DFT results

[revPBE] trigonal ordered HfS1.75Se0.25 (space group No. 156) (remark: doubtful: it includes the strain energy of another functional's geometry): formation energy = -1.5 eV per atom
[PBE+D3(BJ)] trigonal Mo2ReS6 (space group No. 156), pressure: 2 GPa: density of states within about 0.2 eV of the Fermi level = 0.406 states/eV per atom, spin polarisation near the Fermi level = 9.03 %
[PBE+U] Gd2RuAgO6 (space group P21/c): magnetic moment = 0.0 μB per atom
[GGA-PBE] MoVC (space group P3m1), on the lattice of TaVC: resistivity times mean free path, ρλ (in the basal plane) = 11.12 10⁻¹⁶ Ω m², resistivity times mean free path, ρλ (along c) = 8.780 10⁻¹⁶ Ω m²
[GGA-PBE] rock-salt zirconium nitride: elastic constant C44 = 118.4 GPa, Poisson's ratio (Hill average) = 0.244, longitudinal speed of sound in a polycrystal = 7.811 km/s, transverse speed of sound in a polycrystal = 4.544 km/s, elastic Debye temperature = 651.9 K; vs measured: C44 = 138 GPa (rock salt), Poisson's ratio = 0.25, Debye temperature = 515 K (calorimetric)
[GGA-PBEsol] MnNi3F8 (space group P2/m): electron effective mass = 2.31 electron masses
[r²SCAN] rhombohedral BiAlO3 (space group No. 160), under biaxial strain of +2.4% in the (0001) plane, other dimensions fixed: mean distance to the nearest neighbour = 1.955 Å
[PBE+D3(BJ)] tetradymite-type Sb2SeTe2 (space group No. 166), ε_biax = +1% in the (0001) plane: strain normal to the (0001) plane = -1.123 %
[r2SCAN+D3(BJ)] α-Bi2Pd, starting from the P-1 structure: density of states within about 0.2 eV of the Fermi level = 0.354 states/eV per atom, energy relative to the C2/m structure = -0.16 meV/atom
[r2SCAN+rVV10] trigonal InAl5N5Sb (space group No. 156): calculated band gap = 0.0 eV
[GGA-PBE] NaBi2NbO6 (space group P4mm): hole mass (harmonic mean over directions) = 1.109 m_e
[DFT-LDA] CaCu3Pt4O12 (space group Im-3) (remark: doubtful: it includes the strain energy of another functional's geometry): formation energy = -1.0 eV per atom
[GGA-PBE] monoclinic ordered Si0.5Ge0.5 (space group No. 8), pressure: 3 GPa: volume = 22 Å³ per atom
[HSE06@PBE] Bi5SbSe2Te7 (space group P3m1), +1% biaxial strain in the (0001) plane, other dimensions held: calculated band gap = 0.3 eV
[r²SCAN] alpha-PbO2-type magnesium hydride, relaxed from Pca21: volume = 10 Å³ per atom; vs measured: MgH2 (P42/mnm): volume = 10.27 Å³/atom (diffraction)
[PET-MAD-S 1.6 (machine-learned potential)] cubic ordered Cd0.75Hg0.25Se (space group No. 215) (remark: without LO-TO splitting): highest zone-center phonon = 176 cm⁻¹
[EAM (force field)] rhombohedral W3Mo3Co7 (space group No. 160): shear modulus (Hill average) = 80.22 GPa, Young's modulus (Hill average) = 213.2 GPa, elastic constant C11 = 358.1 GPa, elastic constant C12 = 166.6 GPa, elastic constant C13 = 133.7 GPa, elastic constant C33 = 299.9 GPa
[DFT-LDA] ordered InSe0.5S0.5, ultrathin sheet: electron affinity = 4.7 eV
[PET-OMat-S (machine-learned potential)] cubic Cs2CdPbBr6 (space group No. 225), ε_biax = +2% in the (001) plane: volume = 40 Å³ per atom
[HSE06@PBE] BaSrHf2O6 (space group Imm2), +2.25% shear strain between [100] and [010]: calculated band gap = 5.6 eV
[PET-OMat-S (machine-learned potential)] AlCl3, sheet, +1% biaxial strain in its plane: lowest optical phonon at the zone centre (negative if imaginary) = 103.4 cm⁻¹
[TASK] cubic lead hafnate: electron effective mass = 0.32 electron masses
[r2SCAN+D3(BJ)-ATM] Sc3GaN4 (space group R-3m), on the lattice of Sc3InN4: calculated smallest direct gap = 1.984 eV
[rev-vdW-DF2] WMoTe4 (space group P-6m2), -2.4% biaxial strain in the (0001) plane: mean in-plane stress, positive in tension = -3.997 GPa